{"compound": "LiGaGeO4", "space_group": "R3", "method": "HSE06", "heat of formation [eV/atom]": -1.99}
{"compound": "molybdenum(IV) telluride", "space_group": "No. 164", "method": "vdW-DF-cx", "mean atomic volume [Å^3/atom]": 24.6, "expt.": "MoTe2 (P63/mmc): volume = 24.96 Å³/atom (diffraction)"}
{"compound": "ordered SnTe0.5Se0.5", "space_group": "No. 14", "method": "Boltzmann equation in r2SCAN+rVV10", "wave-like tunneling fraction of the lattice thermal conductivity at 300 K from the Boltzmann transport equation with r2SCAN [%]": 10.83, "lattice thermal conductivity anisotropy ratio κ_max/κ_min at 300 K (BTE, r2SCAN)": 2.27, "lattice contribution to the thermal conductivity along the least conducting axis at 300 K, calculated by solving the BTE with the r²SCAN functional [W/(m·K)]": 0.67, "⟨Γ/ω⟩ (phonon BTE, r2SCAN, 300 K) [%]": 1.91, "BTE-calculated mean phonon thermal conductivity κ_ph at 300 K using the r²SCAN functional [W/(m·K)]": 1.06}
{"compound": "Ag2BeGeO4", "space_group": "No. 82", "method": "r²SCAN", "mean atomic volume [Å^3/atom]": 11.8}